C15 ZrV2 (Fd-3m) (+1.2% biaxial strain in the (001) plane) was studied in PBEsol, where its volume equals 16.0 Å³/atom. In the lab, unstrained ZrV2 (Fd-3m) shows a volume of 17.15 Å³/atom (diffraction).
monoclinic Zn₄SSe₂Te (C2, #5) was studied in Stillinger-Weber (force field), where its volume equals 23.5 Å³/atom.
Within PBE, RhCu3Al8 (C2) is found to have a volume of 15.1 Å³/atom.
Within rigid-ion Morse (force field), tetragonal Ti₂CaBaO₆ (P4/mmm, #123) (+1% uniaxial strain along [001]) is found to have a volume of 12.2 Å³/atom.
Within PBE, tetragonal TiHfO₄ (I4₁md, #109) (+1.5% biaxial strain in the (001) plane) is found to have a volume of 12.0 Å³/atom.
monoclinic SnGeSi₂O₈ (C2, #5) was studied in revPBE, where its volume equals 17.0 Å³/atom.
YRh2Si2 (I4/mmm) was studied in revTPSS, where its volume equals 16.0 Å³/atom.
rhombohedral Pb₂Nb₃Ta₃ (R32, #155) was studied in PBE, where its volume equals 19.4 Å³/atom.